DFT results

## LiNaK2Te2 (No. 115)
DFT (PBEsol) results
remark: without LO-TO splitting
highest Γ-point phonon frequency: 260 1/cm

## NaHS (P21/m), on the lattice of NaHSe
DFT (r2SCAN) results
remark: without LO-TO splitting
highest Γ-point phonon frequency: 2640 1/cm

## Nb2HfSe6 (No. 162)
DFT (LDA) results
remark: without LO-TO splitting
highest Γ-point phonon frequency: 279 1/cm

## CuCo2Nb (No. 225), +1.5% biaxial strain in the (001) plane, other dimensions held
DFT (PBEsol) results
remark: without LO-TO splitting
highest Γ-point phonon frequency: 237 1/cm

## LaBaS2F (No. 129), +1% biaxial strain in the (100) plane, other dimensions held
hybrid DFT (HSE06) results
remark: without LO-TO splitting
highest Γ-point phonon frequency: 370 1/cm

## HfTiSi (P4/nmm), +1.6% uniaxial strain along [110]
DFT (PBEsol) results
remark: without LO-TO splitting
highest Γ-point phonon frequency: 365 1/cm

## HgTe (F-43m)
DFT (PBEsol) results
remark: without LO-TO splitting
highest Γ-point phonon frequency: 111 1/cm
experiment: HgTe (zinc blende, F-43m): highest zone-centre phonon 116 cm⁻¹ (film, 1.5 K, resonant Raman scattering)

## SrO2 (No. 71), -1% uniaxial strain along [100]
DFT (PBEsol) results
remark: without LO-TO splitting
highest Γ-point phonon frequency: 897 1/cm
experiment: unstrained SrO2 (I4/mmm): highest zone-centre phonon 865 cm⁻¹ (powder, Raman)